DFT results

Task: estimate the PBEsol result for orthorhombic PtCoMnHf (Pmmm, #47).
Answer: mean atomic volume 14.3 Å³/atom

Q: What does HSE06 give for orthorhombic Ga2ZrHf5O2 (Amm2, #38)?
A: The mean atomic volume is 16.4 Å³/atom.

Task: estimate the rev-vdW-DF2 result for orthorhombic SnZrTe4 (Cmc21, #36) (uniaxially strained by +1.5% along [010]).
Answer: mean atomic volume 31.9 Å³/atom

Q: What does PBEsol give for Mg3Y3PtCu2 (P-62m)?
A: The mean atomic volume is 20.8 Å³/atom.

Q: What does HSE06 give for monoclinic SnMn16Ge (C2/m, #12)?
A: The mean atomic volume is 11.0 Å³/atom.

Q: What does PET-OMat-S (machine-learned potential) give for orthorhombic MoTaCr2C4 (Pmm2, #25) (Pmm2-ordered, unlike-pair fraction 67%)?
A: The mean atomic volume is 9.6 Å³/atom.

Q: What does PBEsol give for trigonal VTaHf5C3 (P3m1, #156) (at p = 4.5 GPa)?
A: The mean atomic volume is 15.1 Å³/atom.

Q: What does MACE-MPA-0 (machine-learned potential) give for RuNi5 (Amm2) (+3.6% biaxial strain in the (010) plane)?
A: The mean atomic volume is 12.0 Å³/atom.

Q: What does r2SCAN give for Hf4InC2Sb (P-6m2)?
A: The mean atomic volume is 17.4 Å³/atom.

Q: What does r2SCAN give for Ga3Al5P7As (R3m) (-1.5% biaxial strain in the (0001) plane)?
A: The mean atomic volume is 20.2 Å³/atom.

Task: estimate the MACE-MPA-0 (machine-learned potential) result for MgHfTiO5 (Cmc21) (+0.8% biaxial strain in the (001) plane).
Answer: mean atomic volume 12.8 Å³/atom

Task: estimate the PBEsol result for CeGa (Cmcm).
Answer: mean atomic volume 24.1 Å³/atom

Task: estimate the PET-OMat-S (machine-learned potential) result for δ′-NbN (P63/mmc) (at 1.5 GPa).
Answer: mean atomic volume 11.1 Å³/atom
In the lab, NbN (P63/mmc) at ambient pressure shows a volume of 10.55 Å³/atom (diffraction).

Q: What does PBEsol give for Li2CdSi (Fm-3m)?
A: The mean atomic volume is 15.3 Å³/atom.

Task: estimate the r2SCAN result for rutile NbO2 (P42/mnm).
Answer: mean atomic volume 11.8 Å³/atom
When NbO2 (I41/a) is measured, the volume is 11.72 Å³/atom (diffraction).

Task: estimate the r2SCAN result for rhombohedral InSc2O (R-3m, #166).
Answer: mean atomic volume 16.9 Å³/atom

Q: What does PBEsol give for trigonal MgBa2S3 (P-3m1, #164)?
A: The mean atomic volume is 26.4 Å³/atom.

Task: estimate the r2SCAN+D3(BJ) result for triclinic C4N5S3 (P-1, #2) (uniaxially strained by +2% along [010]).
Answer: mean atomic volume 13.7 Å³/atom
In experiments on unstrained C4N5S3 (P-1), the volume is 14.26 Å³/atom (293 K, diffraction).

Task: estimate the r2SCAN+rVV10 result for monoclinic PtRu5Nb4 (C2/m, #12).
Answer: mean atomic volume 15.4 Å³/atom

Q: What does r2SCAN give for LuCoGa5 (P4/mmm) (-1.6% uniaxial strain along [110])?
A: The mean atomic volume is 16.3 Å³/atom.

Q: What does optPBE-vdW give for monoclinic ScAu2LaO4 (C2/m, #12)?
A: The mean atomic volume is 17.0 Å³/atom.

Q: What does r2SCAN give for orthorhombic V6ZrHfGe4 (Amm2, #38) (-1.2% (001) biaxial strain)?
A: The mean atomic volume is 15.1 Å³/atom.

Task: estimate the PET-OMat-S (machine-learned potential) result for trigonal W2TiCr2N5 (P3m1, #156) (+1% (0001) biaxial strain).
Answer: mean atomic volume 9.7 Å³/atom

Task: estimate the PET-OMat-S (machine-learned potential) result for orthorhombic Pd2CoTi3Ge3 (Amm2, #38) (-0.5% (001) biaxial strain).
Answer: mean atomic volume 15.1 Å³/atom

Q: What does r2SCAN give for tetragonal RhPtMnTa (I-4m2, #119)?
A: The mean atomic volume is 15.1 Å³/atom.

Q: What does PET-OMat-S (machine-learned potential) give for tetragonal Ni6VSi (P4/mmm, #123)?
A: The mean atomic volume is 10.9 Å³/atom.

Task: estimate the PET-OMat-S (machine-learned potential) result for monoclinic Zn10Au3NiMg2 (Cm, #8).
Answer: mean atomic volume 16.1 Å³/atom

Task: estimate the r2SCAN result for monoclinic Ti2Zr2Ge3 (C2/m, #12).
Answer: mean atomic volume 20.4 Å³/atom

Task: estimate the PET-OMat-S (machine-learned potential) result for monoclinic TaNb2SiGe5 (C2, #5) (+1.2% (001) biaxial strain).
Answer: mean atomic volume 16.5 Å³/atom

Q: What does r2SCAN+D3(BJ) give for monoclinic PtHf2Se3Te3 (Cm, #8) (uniaxially strained by +1.6% along [100])?
A: The mean atomic volume is 27.0 Å³/atom.

Q: What does rigid-ion Morse (force field) give for CaIrO3-type MgSiO3?
A: The mean atomic volume is 8.7 Å³/atom.
Measurements on MgSiO3 (Pbca) find a volume of 10.40 Å³/atom (diffraction).

Task: estimate the r2SCAN+D3(BJ)-ATM result for monoclinic VTa2TiS8 (P2/m, #10).
Answer: mean atomic volume 19.3 Å³/atom